Computed values

MgGeO₃ (magnesium metagermanate) in R32 (using the MgSnO₃ cell parameters) was studied in PBE0@PBE, where its computed smallest direct gap equals 4.100 eV. In experiments on unstrained MgGeO3 (Pbca), the optical gap is 5.68 eV (polycrystal, 295 K, diffuse reflectance).